DFT results

* RaPtBi (P-6m2): r2SCAN+rVV10 volume 32.4 Å³ per atom
* Zn4Te3S (Pmn21): r2SCANh volume 26.1 Å³ per atom
* Ti2NbB6 (C2/m): r2SCAN volume 8.8 Å³ per atom
* AgAlSeS (Cc): HSE06 volume 23.0 Å³ per atom
* NaSr2Al(CN2)4 (Pban): HSEsol volume 13.1 Å³ per atom
* Ba7Cd2Zn4Hf4O21 (Cm): r2SCAN volume 15.5 Å³ per atom
* TiTaRe2 (R-3m): r2SCAN volume 15.6 Å³ per atom
* vanadium monoselenide (VSe) (P63/mmc): r2SCAN volume 18.4 Å³ per atom [observed: volume 16.59 Å³/atom (diffraction)]
* CdZn2I6 (Pc): r2SCAN+rVV10 volume 42.4 Å³ per atom
* CsRb4SnP3 (C2/m): r2SCAN+rVV10 volume 33.2 Å³ per atom
* Pb3Hf2S7 (Pnma): r2SCAN+rVV10 volume 24.6 Å³ per atom
* BeIn6Te4 (P63mc): r2SCAN volume 33.7 Å³ per atom